Benchmark for C8H8Cl2CuNO2 (P-1)

Volume
- expt.: 11.33 Å³/atom (296 K, diffraction)
- expt.: 11.24 Å³/atom (296 K, diffraction)
- calculated, r2SCAN+rVV10: 10.78 Å³/atom